Calculated properties

MoPt2S4Te2 (C2/m, No. 12); PET-OMat-S (machine-learned potential); bulk modulus K 24 GPa
PdTeSe (P-3m1, No. 164); rVV10; bulk modulus K 61 GPa
Ru4CuGa5 (P4/mmm); DFT-HSE06; bulk modulus K 190 GPa
Hf3S5Te (P31m, No. 157); r²SCAN+D3(BJ); bulk modulus K 33 GPa
Y2AuCd (Fm-3m, No. 225); BLYP; bulk modulus K 68 GPa
HfTiO4 (Pm); DFT-r2SCAN; bulk modulus K 228 GPa; vs observed: HfTiO4 (columbite-type (alpha-PbO2), disordered cations, Pbcn): bulk modulus = 147 GPa (ceramic, 300 K, high-pressure x-ray diffraction)
Mg6LaSc (P4/mmm, No. 123); PET-OMAD-S (machine-learned potential); bulk modulus K 37 GPa
C16H22Br6F2Sb2Sn (P-1, No. 2); rVV10; bulk modulus K 11 GPa
SnCd2ZnSe4 (P1); PET-OMAD-S+D3(BJ) (machine-learned potential); bulk modulus K 44 GPa
RuAgCo (P3m1, No. 156); PET-OMat-S (machine-learned potential); bulk modulus K 157 GPa
Zr3TaC4 (Pm-3m, No. 221); DFT-r2SCAN; bulk modulus K 257 GPa
Zr2SnC MAX phase (P63/mmc); DFT-r2SCAN; bulk modulus K 138 GPa
TiCo4Ni (F-43m, No. 216); MACE-MPA-0 (machine-learned potential); bulk modulus K 209 GPa
CoRu2Au (P4/mmm, No. 123); PET-OMat-S (machine-learned potential); bulk modulus K 211 GPa
VIr2NbO8 (Cmm2, No. 35); PET-OMat-S (machine-learned potential); bulk modulus K 222 GPa
Hf2Zr4FeSn2 (Amm2, No. 38); DFT-PBEsol; bulk modulus K 120 GPa
SrRuAs (P4/nmm); rVV10; bulk modulus K 33 GPa
ordered Sc0.2In0.4Ga0.4N (Imm2, No. 44); DFT-PBEsol; bulk modulus K 155 GPa
RbRhSe2 (R-3m, No. 166); DFT-PBEsol; bulk modulus K 59 GPa
ordered BeAg2Si0.5Ge0.5S4 (Amm2, No. 38); PET-MAD-S 1.6 (machine-learned potential); bulk modulus K 67 GPa
Pt2Au3 (I4/mmm, No. 139); DFT-r2SCAN; bulk modulus K 195 GPa
Y2TaAs3O (Immm, No. 71); DFT-HSE06; bulk modulus K 110 GPa
Ti2Mo5 (R-3m); MACE-MPA-0 (machine-learned potential); bulk modulus K 224 GPa
RbCuF6 (R-3, No. 148); DFT-PBEsol; bulk modulus K 14 GPa
Co2AlGe (Fm-3m); DFT-r2SCAN; bulk modulus K 198 GPa
Sc5Co4Ge (P4/mmm, No. 123); PET-OMat-S (machine-learned potential); bulk modulus K 105 GPa
rock-salt radium oxide; DFT-HSE06; bulk modulus K 68 GPa
Tl2HCl (P4/mmm, No. 123); DFT-PBEsol; bulk modulus K 23 GPa
CdPb4Se5 (I4/mmm, No. 139); PET-OMat-S (machine-learned potential); bulk modulus K 42 GPa
ScAl3S4F4 (P3m1, No. 156); rVV10; bulk modulus K 32 GPa
Ba2CuAs2 (Cmc21, No. 36); PET-OMat-S (machine-learned potential); bulk modulus K 34 GPa
V2Ir5Mn (Amm2, No. 38); PET-OMat-S (machine-learned potential); bulk modulus K 249 GPa